First-principles data

r2SCAN meta-GGA predicts that CsCdSb (P6̄m2) has an electronic dielectric permittivity ε_el (r2SCAN meta-GGA) of 10.49.
r2SCAN meta-GGA predicts that CeFeCoP₂ (I4̄m2) has an average volume per atom of 15 Å³/atom.
r2SCAN meta-GGA gives Ca₂LaCu₆ (P6/mmm) a formation energy of -0.1 eV atom⁻¹.
r2SCAN meta-GGA gives CrTiTaO₆ (Cm) a formation energy of -3.0 eV atom⁻¹.
r2SCAN meta-GGA predicts that Ca₂CrRuO₆ (P2₁/c) has a crystallographic density D_x of 4.98 g/cm3, a ΔE vs. competing phases of 32 meV/atom, a cohesive energy of 5.50 eV atom⁻¹ and an electronic density of states at the Fermi level N(E_F) of 0.27 per eV per atom.
the RPA on formation and cohesion (on PBEsol's orbitals) predicts that LiBa₂In (Fm3̄m) (remark: from fcc In) has an energy of formation from the elements within the RPA of -0.24 eV atom⁻¹.
r2SCAN meta-GGA predicts that NiAs-type VP (P6₃/mmc) (non-spin-polarized) has a crystallographic density D_x of 5.12 g/cm3, a cohesive energy of 4.92 eV atom⁻¹ and an electronic density of states at the Fermi level N(E_F) of 0.606 per eV per atom. As measured, VP (NiAs type, P63/mmc) has a density of 4.7 g/cm³ (298 K).
HSE06 hybrid DFT predicts that α-NaFeO2-type SrHfN2 (R-3m) has a net spin moment of 0.0 μ_B/atom.
DFT (PBE) gives Li₃AgI₄ (Pmn2₁) a calculated minimum direct energy gap of 3.26 eV.
DFT (PBE) predicts that LaTaO4 (Cmc21) has a formation energy of -3.2 eV atom⁻¹.
r²SCAN+rVV10 gives BaNi₂GeP (Pnma) (non-spin-polarized) a crystallographic density D_x of 6.15 g/cm3, a cohesive energy of 4.66 eV atom⁻¹ and an electronic density of states at the Fermi level N(E_F) of 0.37 per eV per atom.
r2SCAN meta-GGA gives KPtBi (P2₁3) a crystallographic density D_x of 7.62 g/cm3, a ΔE vs. competing phases of 20 meV/atom, a cohesive energy of 3.31 eV atom⁻¹ and an electronic density of states at the Fermi level N(E_F) of 0.22 per eV per atom.
r2SCAN meta-GGA gives MnP₄ (C2/c) an average volume per atom of 15 Å³/atom. As measured, MnP4 (P-1) has a volume of 14.60 Å³/atom (diffraction).
r2SCAN meta-GGA predicts that Na2VF4 (Cmmm) has a formation energy of -3.0 eV atom⁻¹.
r²SCAN+U predicts that KTlFe₂O₄ (R3̄) has a crystallographic density D_x of 5.43 g/cm3 and a ΔE vs. competing phases of 5 meV/atom.
r²SCAN+D4 predicts that C₂O₂N₂S₂ (C2/c) has a formation energy of -0.2 eV atom⁻¹.
r2SCAN meta-GGA gives PaUIr₂ (F4̄3m) an average volume per atom of 18 Å³/atom.
r2SCAN meta-GGA gives Hf₃Zr₂CoSn₃ (P6₃/mcm) an average volume per atom of 21 Å³/atom.
r2SCAN meta-GGA predicts that Li6Tc4O17 (R-3) has a crystallographic density D_x of 2.86 g/cm3, a ΔE vs. competing phases of 67 meV/atom and a cohesive energy of 4.83 eV atom⁻¹.
optB86b-vdW gives ZrH2I2 (C2/m) an average volume per atom of 25 Å³/atom.
r2SCAN meta-GGA gives Cs₃InCl₆ (Fm3̄m) a net spin moment of 0.0 μ_B/atom.
HSE06 with spin-orbit coupling gives CaMgCu2As2 (P4/nmm) a calculated band gap of 0.3 eV.
r2SCAN meta-GGA gives orthorhombic MnFeP (Pnma) an average volume per atom of 12 Å³/atom.
r2SCAN meta-GGA gives Ba₂Os₂Ir₂B (Imm2) a modulus of rigidity of 31 GPa and a Young's modulus of 86 GPa.